{"compound": "tetragonal Hf2GeSiO8", "space_group": "P-4m2", "method": "PET-OMat-S (machine-learned potential)", "lowest zone-center optical phonon frequency (negative if imaginary) [cm-1]": -32.04}
{"compound": "trigonal Pb2SbBr", "space_group": "P3m1", "method": "RPBE", "cell volume per atom [Å3/atom]": 42.0}
{"compound": "cubic Li2AgAl", "space_group": "F-43m", "method": "PET-MAD-S 1.6 (machine-learned potential)", "bulk modulus K [GPa]": 47}
{"compound": "triclinic Bi3SbSTe5", "space_group": "P1", "method": "PBE+D3", "calculated minimum direct band gap [eV]": 0.266}
{"compound": "hexagonal TiTa8AlC6", "space_group": "P-6m2", "system": "+1.2% (0001) biaxial strain", "method": "DFT (PBEsol)", "calculated electronic band gap [eV]": 0.00}
{"compound": "orthorhombic CaLaAuSi3", "space_group": "Amm2", "system": "under biaxial strain of -2.25% in the (001) plane, other dimensions fixed", "method": "DFT-LDA", "average in-plane normal stress (+ tensile, − compressive) [GPa]": -4.657}
{"compound": "cubic CoRh2O4", "space_group": "Fd-3m", "system": "at 4 GPa", "experiment": "CoRh2O4 (cubic spinel, Fd-3m) at ambient pressure: ordered moment 3.11 μB (for Co, 4 K, neutron powder diffraction)", "method": "DFT (PBE)", "largest local magnetic moment (spin contribution) [μ_B]": 2.230}
{"compound": "Tl", "space_group": "Im-3m", "experiment": "volume 29.25 Å³/atom (diffraction)", "method": "vdW-DF-cx", "cell volume per atom [Å3/atom]": 28.6}
{"compound": "trigonal MgZn3O4", "space_group": "P3m1", "system": "uniaxially strained by +4.5% along [0001], zero transverse strain", "experiment": "MgZn3O4 (alloy, P63mc): band gap 3.83 eV (film, optical absorption)", "method": "PBEsol0", "calculated electronic band gap [eV]": 3.35}
{"compound": "Ru2Ni2CuAl5", "space_group": "P2/m", "system": "-1.2% uniaxial strain along [001]", "method": "DFT (PBE)", "DOS near EF (about ±0.2 eV) [states/eV per atom]": 0.357}
{"compound": "trigonal Ga2AlN3", "space_group": "P3m1", "system": "at 12 GPa", "experiment": "Ga2AlN3 (alloy, P63mc): band gap 4.09 eV (film, photoluminescence peak)", "method": "HSE06@PBE", "calculated minimum direct band gap [eV]": 3.900}
{"compound": "Na6SbBi", "space_group": "P-6m2", "method": "r2SCAN+D3(BJ)", "remark": "doubtful: it includes the strain energy of another functional's geometry", "formation energy from the elements [eV per atom]": -0.55}
{"compound": "monoclinic SnSiO4", "space_group": "Pc", "method": "DFT (PBEsol)", "remark": "doubtful", "hole eff. mass (directional harmonic avg.) [m₀]": 5.358}
{"compound": "hexagonal NaNbSeS", "space_group": "P-6m2", "system": "-0.75% strain applied along the [0001] axis", "method": "PBE+rVV10L", "hole eff. mass (directional harmonic avg.) [m₀]": 0.663}
{"compound": "cubic MgSnO3", "space_group": "Pm-3m", "system": "at 10 GPa", "experiment": "MgSnO3 (phase not stated): optical gap 3.38 eV (film, direct allowed, spray-deposited from 1:1 Mg:Sn solution, annealed at 500 C, Tauc plot)", "method": "HSE06@PBE", "calculated electronic band gap [eV]": 2.80}
{"compound": "tetragonal SnSb2Te4", "space_group": "I-4m2", "experiment": "SnSb2Te4 (trigonal, R-3m): density 6.493 g/cm³ (calculated from lattice parameters)", "method": "DFT (PBEsol)", "lattice parameter along the a axis [Å]": 6.110, "unit-cell parameter c [Å]": 12.18, "mass density [g cm⁻³]": 6.372, "average nearest-neighbor distance [Å]": 3.039}
{"compound": "rhombohedral LiCuCl2", "space_group": "R-3m", "method": "DFT (PBE)", "calculated minimum direct band gap [eV]": 1.970}
{"compound": "Hf3ZrNb2N6", "space_group": "P3m1", "method": "rSCAN", "remark": "doubtful: it includes the strain energy of another functional's geometry", "formation energy from the elements [eV per atom]": -1.71}
{"compound": "Mg2Zn3O5", "space_group": "R3m", "method": "DFT (PBEsol)", "lattice parameter along the a axis [Å]": 3.232, "unit-cell parameter c [Å]": 39.31, "mass density [g cm⁻³]": 4.549, "average nearest-neighbor distance [Å]": 1.970, "d_min(Zn–first shell) [Å]": 1.970, "d_max from Zn to its first coordination shell [Å]": 1.985}
{"compound": "B2 MgY", "space_group": "Pm-3m", "method": "DFT (r2SCAN)", "DOS near EF (about ±0.2 eV) [states/eV per atom]": 1.109, "average band velocity magnitude at EF [10⁵ m/s]": 3.473}
{"compound": "trigonal In2GaN3", "space_group": "P3m1", "system": "under biaxial strain of -4.5% in the (0001) plane, other dimensions fixed", "method": "DFT (PBEsol)", "remark": "doubtful: the gap is so narrow that the bands may be crossed or inverted", "calculated minimum direct band gap [eV]": 0.055}
{"compound": "rhombohedral Ga7P4As2Sb", "space_group": "R3m", "system": "uniaxially strained by +1.5% along [0001], zero transverse strain", "method": "DFT (PBE)", "average nearest-neighbor distance [Å]": 2.438, "d_min(Sb–first shell) [Å]": 2.581, "d_max from Sb to its first coordination shell [Å]": 2.710}
{"compound": "GeScSbTe4", "system": "sheet", "method": "DFT (PBE)", "me* [m₀]": 0.42}
{"compound": "TaSnS3Se", "system": "2D sheet", "method": "DFT (PBEsol)", "lattice parameter along the a axis [Å]": 3.554, "b-axis length [Å]": 6.500, "average nearest-neighbor distance [Å]": 2.478, "distance between the outermost atomic planes [Å]": 2.982, "d_min(Ta–first shell) [Å]": 2.355, "d_max from Ta to its first coordination shell [Å]": 2.647}
{"compound": "tetragonal CoCuAl2", "space_group": "P4/mmm", "system": "+3% strain applied along the [001] axis", "method": "DFT-LDA", "DOS near EF (about ±0.2 eV) [states/eV per atom]": 0.496, "average band velocity magnitude at EF [10⁵ m/s]": 4.380, "largest local magnetic moment (spin contribution) [μ_B]": 0.000, "strain-induced change in total energy [meV/atom]": 2.534, "uniaxial stress (+ tensile, − compressive) [GPa]": 2.594}
{"compound": "VSe2", "system": "sheet, +1% uniaxial strain along a shortest lattice vector, other dimensions held", "method": "optB88-vdW", "remark": "not the ground state; doubtful", "net magnetic moment μ [μ_B/atom]": 0.14}
{"compound": "trigonal Sc2Ge2Te5", "space_group": "P-3m1", "system": "-4.5% strain applied along the [1-100] axis", "method": "PW91", "calculated minimum direct band gap [eV]": 0.667}
{"compound": "tetragonal HfWO5", "space_group": "I4mm", "method": "CHGNet 0.3.0 (machine-learned potential)", "remark": "without LO-TO splitting", "top zone-centre optical mode [cm-1]": 1001}
{"compound": "TaNbW2S4Se4", "space_group": "P-6m2", "system": "-0.8% biaxial strain in the (0001) plane", "method": "WC", "remark": "doubtful: it includes the strain energy of another functional's geometry", "strain-induced change in total energy [meV/atom]": 3.492}
{"compound": "rhombohedral double perovskite Ba2LaIrO6", "system": "+2.4% (0001) biaxial strain", "method": "DFT (PBE)", "out-of-plane strain normal to (0001) [%]": -2.512}
{"compound": "tetradymite-type Sb2SeTe2", "system": "+2.25% (0001) biaxial strain", "method": "rev-vdW-DF2", "strain-induced change in total energy [meV/atom]": 6.864, "average in-plane normal stress (+ tensile, − compressive) [GPa]": 1.486}
{"compound": "monoclinic Mg4S3Te", "space_group": "Pm", "system": "+1.5% strain applied along the [010] axis", "method": "DFT (r2SCAN)", "cell volume per atom [Å3/atom]": 25.1}